Computed values

| Compound | Symmetry | Case | observed | Functional | Remark | Result |
|---|---|---|---|---|---|---|
| Li₂Tl | Cmcm | compare: mixture | - | BEEF-vdW | - | BEEF-vdW formation energy -0.184 eV atom⁻¹; BEEF-vdW ensemble spread in E_form 0.105 eV atom⁻¹; uncertainty in the energy above the competing-phase mixture 3 meV atom⁻¹; proportion of ensemble members predicting it to be more stable than the competing-phase mixture 62 % |
| Sr2MnGaO5 | P4/nmm | - | - | r²SCAN+U | - | theoretical density 5.47 g/cm^3; decomposition energy (negative if stable) 78 meV atom⁻¹ |
| molybdite (MoO₃) | - | compare: structure | - | RPBE against the same structure | - | ΔE (RPBE) relative to the lower-lying structure in the trial report 22 meV atom⁻¹ |
| Rb₂NaCrF₅ | P4/mmm | - | - | HSE06 hybrid DFT | - | maximum on-site magnetic moment 2.90 μ_B; saturation magnetization 0.00 T; energy of the lowest non-ferromagnetic order relative to the ferromagnetic state -29 meV per magnetic atom |
| InCrSe₂ | P6₃/mmc | - | - | r2SCAN meta-GGA | - | formation energy from the elements -0.6 eV atom⁻¹ |
| PrFe₂SiC | Cmcm | without spin polarization | - | DFT (PBE) | - | volume per atom 14 Å^3/atom |
| YRhTl₅ | P4/mmm | - | - | r2SCAN meta-GGA | - | magnetic moment 0.0 μ_B/atom |
| LiMgNi₂H₆ | P4/mmm | - | - | r2SCAN meta-GGA | - | magnetic moment 0.0 μ_B/atom |
| Be₂AsI | Pmmn | - | - | HSE06 hybrid DFT | - | calculated Eg^dir 1.74 eV |
| LaRuSi | P4/nmm | compare: unasked | volume = 20.92 Å³/atom (diffraction) | DFT (PBEsol) | - | GGA-PBEsol atomic volume 20.78 Å^3/atom; E_f (PBEsol) -0.798 eV atom⁻¹ |
| Tm₃SiN | Cmcm | - | - | r2SCAN meta-GGA | 4f moments left out | magnetic moment 0.0 μ_B/atom |
| Fe₄O(BO₃)₃ | P1 | - | - | r²SCAN+U | - | volume per atom 12 Å^3/atom |